Formula, Space group, Case, Theory, Remark, Result, experimental value
rhombohedral potassium niobate, -, -, HSE06, -, calculated minimum direct energy gap 4.407 eV, -
TiAuIn, #216, on the lattice of HfAuIn, TPSSh, -, calculated minimum direct energy gap 1.018 eV, -
BaGeAs2O8, #12, -, DD-r²SCANH, -, calculated minimum direct energy gap 7.167 eV, -
Pb3Sn3Se2Te4, C2/m, +3% biaxial strain in the (010) plane, PBEsol, doubtful: the gap is so narrow that the bands may be crossed or inverted, calculated minimum direct energy gap 0.187 eV, -
ordered Mg0.2Hg0.8Se0.8Te0.2, #119, +3.6% biaxial strain in the (001) plane, HISS+SOC, -, calculated minimum direct energy gap 0.443 eV; energy difference ΔE with respect to the unstrained lattice 11.09 meV/atom; mean in-plane normal stress in the tension-positive convention 1.698 GPa, -
BaAg2SnS4, #23, -1.2% uniaxial strain along [010], r2SCAN, -, calculated minimum direct energy gap 1.291 eV, -
PtPdSe4, P21/c, +3% biaxial strain in the (001) plane, HSE06, -, calculated minimum direct energy gap 1.201 eV, -
MgGeN2 (magnesium germanium nitride), #166, +1.5% biaxial strain in the (10-10) plane, PBEsol, -, calculated minimum direct energy gap 2.651 eV, "MgGeN2 (Pna21): band gap = 4.28 eV (film, optical transmittance)"
Mg2Al2S3Te2, #164, at 1.5 GPa, DD-RSH-CAM+SOC, -, calculated minimum direct energy gap 4.032 eV, -
Cs2NaAlCl6, Fm-3m, -, M08-SO, -, calculated minimum direct energy gap 8.106 eV, -
CdPbF6, #148, -, HSE06, doubtful: it relaxed to a cell whose proportions differ from the given one's by over 8%, calculated minimum direct energy gap 4.261 eV, -
CdHg5S2Se4, #1, -0.5% biaxial strain in the (001) plane, HSE06, -, calculated minimum direct energy gap 0.251 eV, -
K2HOCl, #11, -, SCAN+rVV10, -, calculated minimum direct energy gap 4.347 eV, -
SrPbSO6, #149, -, TASK, -, calculated minimum direct energy gap 2.781 eV, -
SrZn3O4, #221, -, r2SCAN, -, calculated minimum direct energy gap 0.584 eV, -
SnGeSi4, P3m1, -, PBE0-1/3, -, calculated minimum direct energy gap 2.007 eV, -
ordered In0.5Al0.5P0.5Sb0.5, #25, -, LDA, -, calculated minimum direct energy gap 0.287 eV, -
ordered Hg0.25Zn0.75S0.5Se0.5, #6, "+3% uniaxial strain along [100], other dimensions held", r2SCAN, -, calculated minimum direct energy gap 1.086 eV, -
KZn4P3, #166, -, M06, -, calculated minimum direct energy gap 2.027 eV, -
ordered CdS0.25Se0.75, #6, "+1.6% biaxial strain in the (001) plane, other dimensions held", HSE06, -, calculated minimum direct energy gap 1.526 eV; energy difference ΔE with respect to the unstrained lattice 5.068 meV/atom; mean in-plane normal stress in the tension-positive convention 1.748 GPa, -
NiAs-type magnesium telluride, -, +1.5% biaxial strain in the (0001) plane, r2SCAN, -, calculated minimum direct energy gap 2.353 eV, unstrained MgTe (F-43m): band gap = 3.6 eV
ordered InP0.75As0.25, #156, +1.6% uniaxial strain along [0001], PBEsol+D3, -, calculated minimum direct energy gap 0.322 eV, -
ZrRhSb, F-43m, +1.5% biaxial strain in the (110) plane, HSE06, -, calculated minimum direct energy gap 2.353 eV, -
TlGaSSe, #160, -, r²SCAN0, -, calculated minimum direct energy gap 1.567 eV, -
Sr2TeH2, #139, -, LDA (VWN), -, calculated minimum direct energy gap 1.738 eV, -
Ga2AlAsTe3, #8, -, HSE06, -, calculated minimum direct energy gap 0.783 eV, -
ordered In0.5Al0.5N, #8, -, rev-vdW-DF2, -, calculated minimum direct energy gap 1.224 eV, "In0.5Al0.5N (alloy, wurtzite, P63mc): optical gap = 2.56 eV (film, sputtered on sapphire, degenerate n-type 10^20-10^21 cm-3, Burstein-Moss shifted)"
Zr2N2Se, #194, +1% biaxial strain in the (0001) plane, HISS, -, calculated minimum direct energy gap 2.877 eV; energy difference ΔE with respect to the unstrained lattice 3.284 meV/atom; mean in-plane normal stress in the tension-positive convention 3.428 GPa, -
BaSrAsI, R3m, -1.6% biaxial strain in the (11-20) plane, PBEsol, -, calculated minimum direct energy gap 1.168 eV, -
HgCdSe2, P3m1, -, TASK, -, calculated minimum direct energy gap 0.578 eV, -
CsN3 (cesium azide), #166, -, GW (G0W0@HSE06), -, calculated minimum direct energy gap 7.020 eV, -
rhombohedral aluminum carbide, -, -1% biaxial strain in the (10-10) plane, optB86b-vdW, -, calculated minimum direct energy gap 1.979 eV, -